DFT results

MoW2TaN4 (Amm2, No. 38) | GGA-PBEsol | electrical resistivity at 300 K: 39 uOhm cm
VTiHf2N2 (Pm, No. 6) | GGA-PBEsol | electrical resistivity at 300 K: 40 uOhm cm
fluorite-type PtGa2 (Fm-3m), +1% uniaxial strain along [001] | r²SCAN | electrical resistivity at 300 K: 11 uOhm cm [measured: unstrained PtGa2 (Fm-3m): resistivity 19.05 μΩ cm (single crystal, 293 K, four-probe)]
TaPt (P4/mmm) | GGA-PBEsol | electrical resistivity at 300 K: 10 uOhm cm
SnIn2Ni3 (P6/mmm, No. 191) | GGA-PBEsol | electrical resistivity at 300 K: 9 uOhm cm
AlCu (P42/mmc, No. 131) | r²SCAN | electrical resistivity at 300 K: 7 uOhm cm [measured: AlCu (C2/m): resistivity 11.4 μΩ cm]
MoTi3Si2 (Fmm2, No. 42) | r²SCAN | electrical resistivity at 300 K: 42 uOhm cm
TaZrK2O6 (Fm-3m, No. 225) | GGA-PBEsol (remark: doubtful) | electrical resistivity at 300 K: 39 uOhm cm
GaZnCa2 (Fm-3m, No. 225), at the lattice parameters of Ca2AuGa | GGA-PBEsol | electrical resistivity at 300 K: 26 uOhm cm
SnNi2Sb (P-6m2, No. 187), under biaxial strain of +2.4% in the (0001) plane, other dimensions fixed | GGA-PBEsol | electrical resistivity at 300 K: 8 uOhm cm
TaNb5N3 (Cm) | GGA-PBEsol | electrical resistivity at 300 K: 27 uOhm cm
Pd2MoTa (Cmmm, No. 65) | GGA-PBEsol | electrical resistivity at 300 K: 15 uOhm cm